DFT results

crystal  symmetry  system  measured  functional  remark  result
InS  C2/m  2D form, 1-layer  bulk InS (Pnnm): band gap 1.9 eV (single crystal, 300 K, optical measurements)  HSE06@PBE  -  calculated electronic band gap 2.74 eV
MgZn3S4  P3m1  (11-20) surface, 7.7 Å film  -  GGA-PBEsol  -  electron affinity 3.42 eV
TiSiC₂  P3m1  neutral Ti-on-Si antisite (site 4 of 4), 48-atom cell, chemical potentials of the pure elements  -  GGA-PBEsol  -  defect formation energy 0.07 eV
BaSeS₃(001) slab  P2₁/m  13.6 Å slab  -  r²SCAN+D3(BJ)  -  electron affinity 3.76 eV
CaAg(001) slab  Cmcm  4.7 Å slab  -  GGA-PBE  -  specific surface energy 0.63 J/m^2
MoReSe₄  Cm  -  -  GGA-PBE  -  density of states within about 0.2 eV of the Fermi energy 0.409 states/eV per atom
Th₅Bi₃  P6₃/mcm  Sn-on-Bi substitution, x_Sn = 16.7%  -  GGA-PBEsol  -  density of states within about 0.4 eV of the Fermi energy 1.179 states/eV per atom
SiGeO₄(100) slab  P2₁  4.4 Å slab  -  GGA-PBEsol  -  film thickness measured between the outermost atomic centers 2.337 Å; minimum interatomic distance 1.615 Å
PdSeS(010) slab  Pca2₁  17.1 Å slab  -  HSEsol  -  ionization potential (IP) 5.50 eV
CaCdF4  P4/mmm  (101) surface, 9.5 Å film  -  GGA-PBE  -  mean NN distance 2.356 Å; film thickness measured between the outermost atomic centers 7.953 Å; minimum interatomic distance 2.345 Å
TaNbS₂Se₂  Cm  2D form, thickness of 2 layers  -  PBE+D3(BJ)  -  density of states within about 0.2 eV of the Fermi energy 0.696 states/eV per atom
SrFCl(112̄0) slab  P6₃/mmc  4.1 Å slab  -  HSE06@PBE  -  ionization potential (IP) 8.83 eV
3R-MoS₂  R3m  2D form, thickness of 2 layers  -  DFT-LDA  -  average electron effective mass 0.44 mₑ
Bi₃Sb₃SeS₂Te₆  Cm  -  -  r²SCAN+D4  doubtful: it includes the strain energy of another functional's geometry  ΔEf -0.26 eV per atom
TaNbC  P2/m  -  -  GGA-PBE  -  density of states within about 0.4 eV of the Fermi energy 0.378 states/eV per atom
TiS3  P21/m  sheet, 2 layers  -  optB88-vdW  -  energy of cleavage 0.44 J/m^2